Computed values

Calculations on matlockite-type SrFCl (P4/nmm) with LDA yield a calculated bandgap energy of 5.55 eV.
With TPSS, we obtain for Ga3AlO6 (Cm) (+1.5% biaxial strain parallel to (001), zero out-of-plane strain) a calculated bandgap energy of 2.61 eV. In the lab, Al0.5Ga1.5O3 (alloy, monoclinic beta, C2/m) shows a band gap of 5.15 eV (film, XPS energy loss onset).
With PBE0@PBE, we obtain for SnSSe (C2/m) (+0.5% [010] uniaxial strain) a calculated bandgap energy of 2.01 eV. In experiments on SnSSe (alloy, P-3m1), the band gap is 1.59 eV (nanostructure, diffuse reflectance).
Calculations on Sr2CsAsI2 (P-6m2) with PBEsol yield a calculated bandgap energy of 0.59 eV.
Calculations on SnSi7C8 (Pm) with SCAN yield a calculated bandgap energy of 1.81 eV.
Calculations on Pb2SbNbO6 (Amm2) with HSE06@PBE yield a calculated bandgap energy of 1.10 eV.
Calculations on CuScOTe (Pmm2) with optB88-vdW yield a calculated bandgap energy of 0.00 eV.
Calculations on WC (Cmcm) (-3.6% [100] uniaxial strain) with RPBE yield a calculated bandgap energy of 0.00 eV. Experiment gives unstrained WC (P-6m2) a band gap of 0 eV (a metal, no gap).
Calculations on Nb5TiN6 (P-6m2) with vdW-DF2 yield a calculated bandgap energy of 0.00 eV.
Calculations on NbAlO4 (P-4m2) with PBEsol yield a calculated bandgap energy of 2.08 eV.
With LDA, we obtain for Sn2NiCu5 (Amm2) ((010) in-plane biaxial strain of -2%) a calculated bandgap energy of 0.00 eV.
With AM05, we obtain for AlGaScInO6 (R3) (+0.75% [0001] uniaxial strain) a calculated bandgap energy of 3.04 eV.
Calculations on VN (P63/mmc) (-3% biaxial strain in the (0001) plane, other dimensions held) with PBEsol yield a calculated bandgap energy of 0.00 eV. When unstrained VN (NaCl type, Fm-3m) is measured, the band gap is 0 eV (a metal, no gap).
With HSE06@PBE, we obtain for ZrHfO4 (P-4m2) ((001) in-plane biaxial strain of -0.75%) a calculated bandgap energy of 6.32 eV.
With HSE06, we obtain for Al2GaBP4 (Pmm2) a calculated bandgap energy of 1.55 eV.
Calculations on AlHf4GeC2 (P-6m2) with PBE yield a calculated bandgap energy of 0.00 eV.
Calculations on SnGe4 (R3m) ((010) in-plane biaxial strain of +1.2%) with PBE yield a calculated bandgap energy of 0.00 eV.
With PBEsol, we obtain for ZnBeSeTe (P3m1) ((0001) in-plane biaxial strain of +1.5%) a calculated bandgap energy of 1.25 eV.
Calculations on BaCaHfZrO6 (I-4) with LDA yield a calculated bandgap energy of 3.78 eV.
Calculations on CuCo (P3m1) (+1% biaxial strain parallel to (0001), zero out-of-plane strain) with AM05 yield a calculated bandgap energy of 0.00 eV.
With PBEsol, we obtain for Th5Sb3 (P63/mcm) (at 2 GPa) a calculated bandgap energy of 0.00 eV.
With GW (G₀W₀@PBE), we obtain for ScAlO3 (P3m1) a calculated bandgap energy of 5.41 eV.
With LDA, we obtain for Cr2CO (R-3m) (remark: not the ground state) a calculated bandgap energy of 0.00 eV.
With PBE, we obtain for LiNbO2 (P63/mmc) a calculated bandgap energy of 1.63 eV.
With PBE, we obtain for NbZrO4 (Pmc21) a calculated bandgap energy of 0.00 eV.
With PBEsol, we obtain for PtNiGe2 (Pmn21) (+3% uniaxial strain along [001], other dimensions held) a calculated bandgap energy of 0.00 eV.
Calculations on θ-Al2O3 (C2/m) (+3% uniaxial strain along [010]) with PBE0@PBE yield a calculated bandgap energy of 6.83 eV. Measurements on unstrained Al2O3 (θ, C2/m) find a band gap of 7.4 eV.
With PBEsol, we obtain for CoAgFe2 (Cmmm) a calculated bandgap energy of 0.00 eV.
Calculations on Cr2CdS4 thiospinel (ferromagnetic configuration) with LAK yield a calculated bandgap energy of 1.61 eV. Experiment gives Cr2CdS4 (Fd-3m) an optical gap of 1.57 eV (optical absorption edge at room temperature).
Calculations on a free-standing 2D crystal of MoNbS4 with PBEsol (remark: doubtful: the gap is so narrow that the bands may be crossed or inverted) yield a calculated bandgap energy of 0.05 eV.
Calculations on Al3Ga2Y3N8 (Pm) with AM05 yield a calculated bandgap energy of 1.31 eV.
With PBE, we obtain for Sr2ZrRuO6 (C2/m) (+0.75% uniaxial strain along [100]) a calculated bandgap energy of 0.00 eV.